First-principles data

Calculations on Al1 Na1 P2 Se6 (space group C2) with PET-MAD-S 1.6+D3(BJ) (machine-learned potential) yield a mean atomic volume of 24 Å³/atom.

With PET-OMAD-S (machine-learned potential), we obtain for K2 S1 Se3 Tl2 (space group Fmm2) a mean atomic volume of 28 Å³/atom.

With HSE06, we obtain for N4 Ta1 Ti1 Zr2 (space group Cmmm) a mean atomic volume of 11 Å³/atom.

Calculations on Ag4 Mg1 Ti1 (space group Cmmm) with r2SCAN yield a mean atomic volume of 17 Å³/atom.

With PET-OMat-S (machine-learned potential), we obtain for Mg4 S1 Se2 Te1 (space group P-4m2) (+1.6% [110] uniaxial strain) a mean atomic volume of 28 Å³/atom.

Calculations on Cu1 In2 Ni1 (space group P4/mmm) with PET-OMat-S (machine-learned potential) yield a mean atomic volume of 16 Å³/atom.

Calculations on Au1 Br1 Cl1 Cs4 I1 (space group P2/m) with mBEEF yield a mean atomic volume of 52 Å³/atom.

Calculations on Mo1 Nb1 V4 (space group F-43m) with vdW-DF3-opt2 yield a mean atomic volume of 14 Å³/atom.

With PBEsol, we obtain for ordered GaP0.4As0.6 (space group Cm) (at a pressure of 6 GPa) a mean atomic volume of 20 Å³/atom.

With MACE-MPA-0 (machine-learned potential), we obtain for SrSc2O4 (space group Ama2) (-0.5% biaxial strain in the (010) plane) a mean atomic volume of 18 Å³/atom.

Calculations on W2AlC (space group P63/mmc) (-0.75% biaxial strain in the (10-10) plane) with optB88-vdW yield a mean atomic volume of 13 Å³/atom.

Calculations on La3GaO6 (space group Cmc21) (at 12 GPa) with CHGNet 0.3.0+D3(BJ) (machine-learned potential) yield a mean atomic volume of 14 Å³/atom.

With LDA, we obtain for Sb1 Te5 (space group P2/m) (under biaxial strain of +2% in the (001) plane) a mean atomic volume of 32 Å³/atom.

Calculations on Cd1 O3 Zn2 (space group Cmc2_1) with SevenNet-0+D3(BJ) (machine-learned potential) yield a mean atomic volume of 13 Å³/atom.

With PBEsol, we obtain for Mo1 Zr5 (space group C2/m) a mean atomic volume of 21 Å³/atom.

With r2SCAN, we obtain for Ba3OS2 (space group P-3m1) (+2.4% uniaxial strain along [1-100]) a mean atomic volume of 29 Å³/atom.

With PET-OMAD-S (machine-learned potential), we obtain for Ga1 Se2 (space group P1) a mean atomic volume of 24 Å³/atom.

Calculations on L12 NiPt3 (space group Pm-3m) with LDA yield a mean atomic volume of 14 Å³/atom.

With PBEsol, we obtain for FeB-type titanium monosilicide a mean atomic volume of 15 Å³/atom.

Measurements on NiSi (Pnma) find a volume of 12.09 Å³/atom (diffraction). With MS2, we obtain for MnP-type nickel monosilicide a mean atomic volume of 12 Å³/atom.

With r2SCAN, we obtain for strontium orthostannate (space group Cmce) a mean atomic volume of 15 Å³/atom.

With PBEsol, we obtain for Bi2 In2 Si1 (space group C2/m) a mean atomic volume of 27 Å³/atom.

Calculations on Hf5TiSn2 (space group I4/mmm) with r²SCAN+SOC yield a mean atomic volume of 21 Å³/atom.

With PBEsol, we obtain for Ag1 Br6 Fr2 Lu1 (space group Fm-3m) (+1.5% [110] uniaxial strain) a mean atomic volume of 34 Å³/atom.

Calculations on Cd2 Rb2 S4 Sr1 (space group C2/m) (under biaxial strain of -2% in the (001) plane) with PBEsol yield a mean atomic volume of 27 Å³/atom.

With SCAN, we obtain for Ag2 In1 Ti1 (space group Fm-3m) a mean atomic volume of 18 Å³/atom.

Measurements on TaNi3 (I4/mmm) find a volume of 12.26 Å³/atom (diffraction). With LAK, we obtain for TiAl3-type TaNi3 a mean atomic volume of 13 Å³/atom.

With PBEsol, we obtain for Ge2 La1 Pt1 Si1 (space group I4mm) a mean atomic volume of 19 Å³/atom.

When HfGeO4 (I41/a) is measured, the volume is 10.34 Å³/atom (diffraction). Calculations on HfGeO4 (space group I41/amd) with PBEsol yield a mean atomic volume of 12 Å³/atom.

With HISS+SOC, we obtain for silver zinc tin sulfide (space group Pc) (under biaxial strain of +1.5% in the (001) plane) a mean atomic volume of 23 Å³/atom.

With SevenNet-0 (machine-learned potential), we obtain for Pb2AlTaO6 (space group Fm-3m) a mean atomic volume of 12 Å³/atom.

Calculations on Ga3 La2 Sr1 (space group P4/mmm) with vdW-DF3-opt1 yield a mean atomic volume of 27 Å³/atom.